DFT results

When BaHgAsH (No. 129) (biaxially strained by -0.5% in the (001) plane) is calculated with LDA, the density of electronic states g(E) within roughly 0.2 eV on either side of the Fermi level is 0.130 states/eV per atom, the strain-induced change in total energy is 0.239 meV per atom and the mean in-plane stress σ∥ (positive = tensile) is -0.304 GPa.

We ran r2SCAN+D3(BJ) on ZrPt₃S₄Se₄ (No. 156) and found that its electron effective mass m* is 0.43 m_e.

We ran r²SCAN on Mg2In2IBr3Cl2 (Fmmm) and found that its computed energy band gap is 2.79 eV.

We ran GGA-PBEsol on zircon-type ScVO4 (I41/amd) and found that its volume per atom is 11.7 Å^3/atom. Measurements on it find a volume of 11.79 Å³/atom (296 K, diffraction).

When LaCuSnS₃ (No. 11) (biaxially strained by -2% in the (001) plane) is calculated with GGA-PBEsol, the cell length a is 3.954 angstrom, the cell length b is 10.56 angstrom, the c is 6.710 angstrom, the theoretical density is 5.175 g/cm³, the mean distance to the closest neighbouring atom is 2.467 angstrom and the shortest Cu–neighbor distance in the first coordination shell is 2.308 angstrom.

When NbW3 (Immm) (at 8 GPa) is calculated with PET-OMAD-S (machine-learned potential) (remark: without LO-TO splitting), the top zone-centre optical mode is 264 1/cm.

When NbVW (P-3m1) (+3.6% shear strain between [0001] and [1-100]) is calculated with HSE, the computed energy band gap is 0.00 eV.

We ran HSEsol on ReIr₅ (No. 65) (biaxially strained by +1.5% in the (001) plane) and found that its computed energy band gap is 0.00 eV.

We ran GAM on KIrSe₂ (No. 164) and found that its volume per atom is 24.3 Å^3/atom.

When Pd8Ag (I4/mmm) is calculated with GGA-PBEsol, the density of electronic states g(E) within roughly 0.4 eV on either side of the Fermi level is 1.620 states/eV per atom, the arithmetic mean of the Voigt and Reuss shear moduli is 56.88 GPa, the Young's modulus (Voigt–Reuss–Hill average) is 155.4 GPa, the elastic stiffness coefficient c11 is 288.9 GPa, the elastic stiffness coefficient c12 is 117.7 GPa and the elastic stiffness coefficient c13 is 172.0 GPa.

When NaLaHfO₄ (No. 129) (same cell size and shape as NaLaTiO₄) is calculated with r2SCAN+D3(BJ), the lowest zone-centre optic mode frequency (negative when imaginary) is -46.94 1/cm, the mean high-frequency relative permittivity is 3.829, the directionally averaged long-wavelength refractive index is 1.957 and the signed birefringence (nε − nω) is -0.032.

When Ti4CuGaN2 (P-6m2) is calculated with r2SCAN+D3(BJ)-ATM+SOC, the volume per atom is 12.5 Å^3/atom.

When ordered Sr₂Zn₀.₅Mg₀.₅ (No. 123) is calculated with r²SCAN, the theoretical density is 3.025 g/cm³, the mean distance to the closest neighbouring atom is 3.501 angstrom, the cell length a is 4.058 angstrom, the c is 14.67 angstrom and the average of the 8 shortest interatomic distances from the Mg site is 3.595 angstrom.

When Ca₃Al₂Te₆ (No. 146) is calculated with r²SCAN (remark: doubtful), the mean high-frequency relative permittivity is 5.957 and the directionally averaged long-wavelength refractive index is 2.441.

We ran rev-vdW-DF2 on Ba₃Ti₂S₆ (No. 139) (+1% biaxial (001) strain at constant perpendicular cell length) and found that its net magnetization is 0.05 μB/atom.

We ran AM05 on Mn₃Rh (No. 221) and found that its volume per atom is 11.2 Å^3/atom.

When RhPt (No. 221) is calculated with HSE12, the computed energy band gap is 0.00 eV.

When Ag₂CdTiTe₄ (No. 121) is calculated with LDA, the computed energy band gap is 0.17 eV.

When Zr₄InO₂Se (No. 187) is calculated with GGA-PBEsol, the volume per atom is 16.4 Å^3/atom.

We ran vdW-DF-C09 on La₃YAl₈ (No. 156) (remark: doubtful: it includes the strain energy of another functional's geometry) and found that its E_f is -0.49 eV atom⁻¹.

We ran HSE on BaHfP₂O₈ (No. 12) and found that its computed minimum direct band gap is 6.911 eV.

We ran HSE12 on YZnGa (P63mc) (at 12 GPa) and found that its volume per atom is 17.9 Å^3/atom.

We ran RPA@r2SCAN on VRuPtPd (No. 47) and found that its E_f is -0.29 eV atom⁻¹.

We ran GGA-PBEsol on Ag2S (P212121) and found that its volume per atom is 17.4 Å^3/atom. In the lab, Ag2S (P21/c) shows a volume of 18.93 Å³/atom (diffraction).